DFT results

EuI2 (space group Pbca) / PBEsol / formation energy: -1.8 eV/atom [observed: EuI2 (P21/c): formation enthalpy -574.6 kJ/mol (298 K, Knudsen effusion)]
NbSi (space group P213, No. 198) / r²SCAN / volume: 16 Å³/atom
W2TaHfSi4C8 (space group Cm, No. 8) / r²SCAN / computed band gap: 0.0 eV
CNAS (Ca3Al3Si2NbO14), Hg_Al center, 1 in 6 / r²SCAN+rVV10 / substitution energy: 9.7 eV
Zr2VS4Te2 (space group Cm) / r²SCAN+D3(BJ) / lattice constant a: 14.16 Å / lattice constant b: 3.600 Å / lattice constant c: 9.580 Å
TlSbSe2 (space group P1), S substituting for Se (site 2 of 4), 1 in 24 / HSE06 / substitution energy: 0.1 eV
SiGe (space group R3m, No. 160), neutral V_Si center (site 5 of 8), 48-atom cell, Si-rich / PBEsol (remark: doubtful) / formation energy: 2.5 eV
TaMo (space group P4/nmm), (100) surface, 9.6 Å film / r²SCAN / mean distance to the nearest neighbour: 2.652 Å / distance between the film's outermost nuclei: 7.905 Å / shortest distance between two atoms: 2.537 Å
YMnNi4 (space group F-43m), Sr substituting for Y, 1 in 4 / PBEsol+DMFT / largest lasting moment of a d shell in the paramagnet: 3.874 μB / largest instantaneous moment of a d shell: 3.963 μB
Ir2Al8Ge (space group C2/m), (010) surface, 21.4 Å film / r²SCAN+SOC (remark: doubtful: it includes the strain energy of another functional's geometry) / surface energy: 1.3 J/m2
tin oxalate (space group C2/c, No. 15) / HSE06 / computed widest gap near the Fermi level: 3.810 eV / computed gap between filled and empty levels: 3.810 eV
Ni5GeAs2 (space group Immm) / r²SCAN / density of states within about 0.2 eV of the Fermi level: 0.641 states/eV per atom
W5Nb3 (space group Im-3m, No. 229) / HSE03 / density of states within about 0.4 eV of the Fermi level: 0.467 states/eV per atom
Mo2VTiN4 (space group P3m1, No. 156), Sn_V center, 1 in 4 / PBEsol (remark: doubtful: the cells may differ in a second way, such as a distortion that only some of them made, so their differences needn't come from the stated change) / density of states within about 0.4 eV of the Fermi level: 0.440 states/eV per atom
Mg3Y3IrPt2 (space group P31m), neutral Mg-on-Y antisite, 27-atom cell / r²SCAN / mean outward shift of the defect site's first shell of neighbours: -0.029 Å / largest shift of a host atom: 0.111 Å
Ni5PtCoFe5 (space group Cm, No. 8) / BEEF-vdW / density of states within about 0.4 eV of the Fermi level: 0.917 states/eV per atom / spin polarisation near the Fermi level: -54.58 % / largest spin moment on one atom: 2.707 μB